First-principles data

## trigonal AlGaOSi [P3m1]
MACE-MPA-0 (machine-learned potential) results
ΔHf: -0.63 eV/atom

## tetragonal Ag₂CoCu₄Ni [P4/mmm], 1 + 1 superlattice
PBEsol results
remark: not the ground state
ΔHf: 0.22 eV/atom

## hexagonal CdClHO [P6₃mc]
LDA results
remark: doubtful: it includes the strain energy of another functional's geometry
ΔHf: -1.31 eV/atom
measured: formation enthalpy -498 kJ/mol (powder, 298 K, observed value from the National Bureau of Standards thermochemical tables)

## trigonal germanium diselenide [P3̄m1]
PBE+D3(BJ) results
ΔHf: -0.16 eV/atom
measured: GeSe2 (phase not stated): formation enthalpy -93.2 kJ/mol, or -0.322 eV/atom (single crystal, 298.15 K, mean of two discrepant calorimetric methods, uncertainty 12 kJ/mol, fluorine combustion)

## orthorhombic ordered PtGe₀.₅Si₀.₅ [Pmc2₁]
PBE results
ΔHf: -0.54 eV/atom

## trigonal Cu₃IrPt₂ [P3m1]
SevenNet-0 (machine-learned potential) results
ΔHf: -0.05 eV/atom

## tetragonal BaO₆SnSrZr [P4/mmm], 2 + 2 superlattice
PBEsol results
ΔHf: -2.86 eV/atom

## cubic ordered Si₀.₅Ge₀.₅O₂ [F4̄3m]
r2SCAN results
remark: doubtful: it includes the strain energy of another functional's geometry
ΔHf: -2.23 eV/atom

## L10 PtFe [P4/mmm]
MS2 results
ΔHf: -0.27 eV/atom
measured: formation enthalpy -45.9 kJ/mol (give or take 0.02)

## Pb2Sn2Se2TeS [P4/mmm], 2 + 2 superlattice
SevenNet-l3i5 (machine-learned potential) results
ΔHf: -0.42 eV/atom

## STeW, 2D slab
LDA results
ΔHf: -0.39 eV/atom

## ordered PtS₀.₅Te₀.₅, 2D slab
PET-OMat-S (machine-learned potential) results
remark: doubtful: it includes the strain energy of another functional's geometry
ΔHf: -0.24 eV/atom

## hexagonal C₂SbTa [P6₃mc]
PBE+D3(BJ) results
ΔHf: 0.68 eV/atom

## Mg2CdAsP [P-4m2], 4 + 4 superlattice
MACE-MPA-0 (machine-learned potential) results
ΔHf: -0.36 eV/atom

## tetragonal CuFe₂Ni [P4/mmm]
PBE results
ΔHf: 0.04 eV/atom

## tetragonal AsGa₃Sb₂ [P4̄m2]
PBEsol+D3(BJ) results
ΔHf: -0.12 eV/atom

## Ge₂S₅Sb₂, 2D slab
LDA results
remark: doubtful: it includes the strain energy of another functional's geometry
ΔHf: -0.39 eV/atom

## niobium disulfide, 2D slab
PET-OMat-S (machine-learned potential) results
remark: doubtful: it includes the strain energy of another functional's geometry
ΔHf: -1.02 eV/atom

## orthorhombic AlCu₂IrMo₂Ni₂ [Pmmm], 2 + 2 superlattice
PBE results
ΔHf: 0.03 eV/atom

## monoclinic Mo₄S₄Se₃Te [Pm]
PET-OMAD-S+D3(BJ) (machine-learned potential) results
ΔHf: -0.83 eV/atom

## NbWS2Se2 [Pm]
rev-vdW-DF2 results
remark: doubtful: it includes the strain energy of another functional's geometry
ΔHf: -0.89 eV/atom

## SnPbCSi [Pmm2], 3 + 3 superlattice
r2SCAN+D3(BJ) results
remark: doubtful: it includes the strain energy of another functional's geometry
ΔHf: 0.87 eV/atom

## monoclinic LaNbO₈ScTa [Cm], 2 + 2 superlattice
SevenNet-l3i5 (machine-learned potential) results
ΔHf: -3.05 eV/atom

## tin ditelluride, 2D slab
PBE+D3(BJ) results
ΔHf: 0.03 eV/atom

## MoSSe, 2D slab
LDA results
remark: doubtful: it includes the strain energy of another functional's geometry
ΔHf: -0.86 eV/atom

## tetragonal GeSe₄Zn₂ [I4̄2m]
PET-MAD-S 1.6+D3(BJ) (machine-learned potential) results
ΔHf: -0.62 eV/atom

## monoclinic C₃N₃Nb₄Ta₂ [Pm], 1 + 1 superlattice
WC results
remark: doubtful: it includes the strain energy of another functional's geometry
ΔHf: -0.81 eV/atom

## tetragonal O₄TiV [P4̄2₁m], 2 + 2 superlattice
PBEsol results
ΔHf: -2.79 eV/atom

## indium monosulfide, 2D slab
PBE+D3(BJ) results
ΔHf: -0.53 eV/atom

## In3AsSb2 [P3m1]
PBEsol results
ΔHf: -0.10 eV/atom

## orthorhombic CdSeTeZn [Pmm2]
PET-OMat-S+D3(BJ) (machine-learned potential) results
ΔHf: -0.46 eV/atom

## lead(II) iodide, 2D slab
revPBE+D3 results
ΔHf: -0.89 eV/atom